{"compound": "NaZr2AsTe2", "space_group": "R-3m", "method": "DFT (LDA)", "net magnetic moment [μB per atom]": 0.00}
{"compound": "In24RhAs7Se48", "space_group": "P1", "method": "r²SCAN+rVV10", "net magnetic moment [μB per atom]": 0.00}
{"compound": "L10 FePt", "space_group": "P4/mmm", "method": "DFT-r2SCAN", "net magnetic moment [μB per atom]": 1.78, "experiment": "net moment 1.7 μB/atom"}
{"compound": "Ca16Ge15SiN32", "space_group": "I-4", "method": "r²SCANh", "net magnetic moment [μB per atom]": 0.00}
{"compound": "CaGaP", "space_group": "P4/nmm", "method": "DFT-r2SCAN", "net magnetic moment [μB per atom]": 0.00}
{"compound": "LaIr2Ga2", "space_group": "P4/nmm", "method": "DFT-r2SCAN", "net magnetic moment [μB per atom]": 0.00}
{"compound": "β-Ca3Al2N4", "method": "DFT-r2SCAN", "net magnetic moment [μB per atom]": 0.00}
{"compound": "Sr5Al10Si14O48", "space_group": "P1", "method": "DFT-r2SCAN", "net magnetic moment [μB per atom]": 0.00}
{"compound": "ScNbO4", "space_group": "Cmc2_1", "method": "DFT-r2SCAN", "net magnetic moment [μB per atom]": 0.00}
{"compound": "CrTa3S6", "space_group": "P6322", "method": "DFT-r2SCAN", "net magnetic moment [μB per atom]": 0.30, "experiment": "saturation moment per atom 0.282 μB (single crystal, 2 K, M(H) magnetometry)"}
{"compound": "AuCu3-type YSn3", "space_group": "Pm-3m", "method": "r²SCAN+rVV10", "net magnetic moment [μB per atom]": 0.00}
{"compound": "Tl3PbBi", "space_group": "C2/m", "method": "r²SCAN+rVV10", "net magnetic moment [μB per atom]": 0.00}
{"compound": "Ca26Pb(O2)27", "space_group": "I4/mmm", "method": "DFT-r2SCAN", "net magnetic moment [μB per atom]": 0.00}
{"compound": "La3AuN", "space_group": "Pnma", "method": "r²SCAN+rVV10", "net magnetic moment [μB per atom]": 0.00}
{"compound": "Lu3BiO6", "space_group": "R-3", "method": "DFT-r2SCAN", "net magnetic moment [μB per atom]": 0.00}
{"compound": "MgCr2F12", "space_group": "P-1", "method": "r²SCAN+rVV10", "remark": "the magnetic order is undecided", "net magnetic moment [μB per atom]": 0.13}
{"compound": "CrTe5", "space_group": "P2/m", "method": "r²SCAN+rVV10", "net magnetic moment [μB per atom]": 0.00}
{"compound": "ZnGa2SnAs4", "space_group": "I-42m", "method": "r²SCAN+rVV10", "net magnetic moment [μB per atom]": 0.00}
{"compound": "Ta2InC", "space_group": "P6_3/mmc", "method": "DFT-r2SCAN", "net magnetic moment [μB per atom]": 0.00}
{"compound": "EuH2", "space_group": "Pnma", "method": "DFT-r2SCAN", "net magnetic moment [μB per atom]": 2.33}
{"compound": "LiGaGe", "space_group": "P63mc", "method": "DFT-r2SCAN", "net magnetic moment [μB per atom]": 0.00}
{"compound": "Bi16Mg7ScO48", "space_group": "Fmmm", "method": "r²SCANh", "net magnetic moment [μB per atom]": 0.00}
{"compound": "Hf3GaC2", "space_group": "P6_3/mmc", "method": "DFT-r2SCAN", "net magnetic moment [μB per atom]": 0.00}
{"compound": "Sc2NiGa8", "space_group": "P4/mmm", "method": "DFT-r2SCAN", "net magnetic moment [μB per atom]": 0.00}
{"compound": "Ag8Cu8Hg8Ge7MoS32", "space_group": "I-4", "method": "DFT-r2SCAN", "remark": "the magnetic order is undecided", "net magnetic moment [μB per atom]": 0.03}
{"compound": "Ba3MoO6", "space_group": "R-3", "method": "r²SCAN+rVV10", "net magnetic moment [μB per atom]": 0.00}
{"compound": "layered α-LiAlO2", "method": "DFT-HSE06", "net magnetic moment [μB per atom]": 0.00}
{"compound": "CaTa3S6", "space_group": "P6_3/mcm", "method": "DFT-r2SCAN", "net magnetic moment [μB per atom]": 0.00}
{"compound": "Mg2TaIr3", "space_group": "P-3m1", "method": "DFT-r2SCAN", "net magnetic moment [μB per atom]": 0.00}
{"compound": "BaHf7AsO16", "space_group": "P1", "method": "DFT-r2SCAN", "remark": "the magnetic order is undecided", "net magnetic moment [μB per atom]": 0.04}
{"compound": "Ga4GeC4", "space_group": "P63mc", "method": "DFT-r2SCAN", "net magnetic moment [μB per atom]": 0.00}
{"compound": "Zr6RuO", "space_group": "Pmc2_1", "method": "DFT-r2SCAN", "net magnetic moment [μB per atom]": 0.00}